First-principles data

## hexagonal C$_{2}$InSbTi$_{4}$ (11$\bar{2}$0) surface [P$\bar{6}$m2], 6.4 Å film
PBE results
electronic DOS in a window of about ±0.2 eV centered on the Fermi energy: 0.624 states/eV per atom

## wurtzite TeZn (11$\bar{2}$0) surface [P6$_{3}$mc], 4.2 Å film
HSE06@PBE results
calculated bandgap energy: 3.55 eV
measured: TeZn (P63mc): optical gap 3.13 eV (nanostructure, 1.5 nm, (11-20) face, UV-Vis absorption)

## orthorhombic O$_{5}$Ta$_{2}$ (110) surface [Cmmm], 11.1 Å film
PBEsol results
IP: 6.55 eV

## W3MoSi8 [Cmmm], (010) surface, 3.9 Å film
PBE results
workfunction: 4.50 eV

## NiSi$_{2}$, thin (111)-oriented layer, about 9 Å thick, with V for the outermost Si
PBEsol results
mean nearest-neighbour distance: 2.310 Å
distance between the outermost atomic planes: 7.742 Å
nearest-neighbor distance between a substituted site and the rest of the film: 2.351 Å

## SrAg2 [Imma], (110) surface, 8.0 Å film
PBEsol results
mean nearest-neighbour distance: 2.894 Å
film thickness measured between the outermost atomic centers: 7.200 Å
smallest interatomic separation: 2.723 Å

## monoclinic As$_{2}$BaGa$_{2}$ (010) surface [P2$_{1}$/c], 9.9 Å film
HSE06@PBE results
calculated minimum direct energy gap: 1.192 eV

## rhombohedral AlInO$_{3}$ [R3]
PBEsol results
calculated density: 5.811 g/cm3
mean nearest-neighbour distance: 1.956 Å
cell parameter a: 5.251 Å
cell parameter along the c axis: 13.63 Å
average bond length from In to its 3 closest atoms: 2.110 Å

## monoclinic SSe$_{3}$SnTi [Pm]
r²SCAN+rVV10 results
calculated bandgap energy: 0.00 eV

## C14 ZrAl2 [P63/mmc], (10-10) surface, 9.1 Å film
PBEsol results
electronic DOS in a window of about ±0.2 eV centered on the Fermi energy: 0.613 states/eV per atom

## AlIn3Ga2Sb6 [P1]
PBE results
In$_{2}$GaSb$_{3}$–Al$_{2}$GaSb$_{3}$ mixing energy (Cc endmembers as reference): 3.519 meV/atom

## trigonal MoN$_{3}$TaW [P3m1], neutral antisite Mo on the W sublattice (Mo$_{\mathrm{W}}$), 24-atom cell
PBE results
electronic DOS in a window of about ±0.4 eV centered on the Fermi energy: 0.468 states/eV per atom

## rock-salt SeSn (110) surface [Fm$\bar{3}$m], 6.3 Å film
r2SCAN results
workfunction: 4.12 eV
measured: SeSn (Pnma): work function 3.9 eV

## monoclinic Al$_{3}$La$_{3}$N$_{2}$O$_{6}$ [Cm], neutral vacancy on the Al sublattice (V$_{\mathrm{Al}}$) (4-fold site), 28-atom cell
HSEsol results
remark: doubtful
calculated largest E$_{g}$ near the Fermi energy: 1.143 eV

## Al2In2Sb3As [Cmm2]
PBE results
isotropic shear modulus μ (Hill approximation): 25.11 GPa
aggregate Young's modulus Y (VRH): 63.25 GPa
In$_{4}$Sb$_{3}$As–Al$_{4}$Sb$_{3}$As mixing energy (P$\bar{4}$3m endmembers as reference): 13.38 meV/atom
Poisson's ratio from the Hill-averaged bulk and shear moduli: 0.260
H$_{V}$ (empirical estimate): 3.791 GPa
longitudinal sound velocity v$_{l}$ (polycrystalline): 4.034 km/s

## orthorhombic VReS3Te [Pmn21], free-standing 2D crystal, 2 layers
LDA results
remark: doubtful
conduction band minimum below the vacuum level: 4.02 eV

## trigonal CGe$_{3}$ (11$\bar{2}$0) surface [P3m1], 7.2 Å film
r2SCAN results
IP: 4.54 eV

## Br$_{2}$Co, freestanding sheet
MS2 results
largest local spin magnetic moment μ$_{spin}$: 2.510 μ_B

## w-BN (10$\bar{1}$0) surface, 8.8 Å film
HSE06@PBE results
calculated bandgap energy: 5.22 eV
measured: bulk BN (phase not stated): band gap 5.9 eV (298 K)

## tetragonal AlO$_{4}$P [I$\bar{4}$], neutral Cu interstitial (Cu$_{\mathrm{i}}$), under -1.5% of biaxial strain in the (001) plane, 48-atom cell, from the pure elements
MACE-MPA-0 (machine-learned potential) results
formation enthalpy: 2.10 eV

## orthorhombic Ag$_{3}$Sb (100) surface [Pmmn], 4.8 Å film
PBE+D3(BJ) results
remark: doubtful: it includes the strain energy of another functional's geometry
surface energy γ: 0.95 J/m2

## tetragonal GaHf$_{2}$Sb$_{3}$ [P$\bar{4}$m2], neutral vacancy on the Sb sublattice (V$_{\mathrm{Sb}}$) (9-fold site), 24-atom cell
PBEsol results
mean outward NN displacement Δr around the defect: 0.006 Å
maximum atomic displacement in the host lattice: 0.076 Å

## PtPdSe4 [P21/c]
PET-OMAD-S (machine-learned potential) results
atomic volume: 22.0 Å³/atom

## AsGeSe, Al-on-Ge substitution (Al$_{\mathrm{Ge}}$) (site 2 of 2) in a sheet, 1 in 8
r²SCAN+D3(BJ) results
total spin moment m$_{s}$ of the cell: 1 μ_B
largest local spin magnetic moment μ$_{spin}$: 0.065 μ_B